## AgI₂O₈V (Pccn)
BLYP results
remark: it relaxed far from the starting structure
unit-cell edge length a: 11.062 Å
unit-cell edge length b: 19.962 Å
cell length c: 14.383 Å

## B1 strontium monotelluride
HSE06, corrected for spin-orbit coupling results
computed min. direct gap: 3.03 eV
measured: smallest direct gap = 3.6 eV (optical spectroscopy)

## LiCaAlF6 (P-31c)
PBE+D3 results
unit-cell edge length a: 5.034 Å
cell length c: 9.667 Å
measured: a = 5.008, c = 9.643 Å

## BaFeSi4O10 (P4/ncc)
r2SCAN+rVV10 results
energy of cohesion: 6.35 eV/atom

## pyrite-type OsS2 (Pa-3)
r2SCAN+rVV10 results
unit-cell edge length a: 5.625 Å
measured: a = 5.619 Å (pyrite)

## tellurium-I
HSE06+D3 results
average volume per atom: 31.6 A^3/atom
measured: volume = 33.94 Å³/atom (diffraction)

## Nd2Te3 (Pnma)
AM05 results
formation energy from the elements: -1.45 eV/atom
measured: Nd2Te3 (phase not stated): formation enthalpy = -190 kcal/mol (298 K)

## FeB-type manganese monoboride (Pnma)
PBE0 results
magnetic moment: 1.53 μB per atom
measured: saturation moment per atom = 0.96 μB

## LaOs₂ (P6₃/mmc)
revPBE results
unit-cell edge length a: 5.399 Å
cell length c: 9.321 Å
measured: a = 5.419, c = 9.083 Å (MgZn2 type (C14))

## andradite garnet Ca₃Fe₂O₁₂Si₃
vdW-DF2 results
average volume per atom: 11.7 A^3/atom
measured: volume = 10.97 Å³/atom (293 K, diffraction)

## CeTe3 (Cmcm)
LDA results
remark: in its own antiferromagnetic order
magnetic moment: 0.00 μB per atom

## platinum diarsenide (Pa-3), using the r²SCAN-relaxed structure
PBEsol-1/2 results
computed min. direct gap: 1.07 eV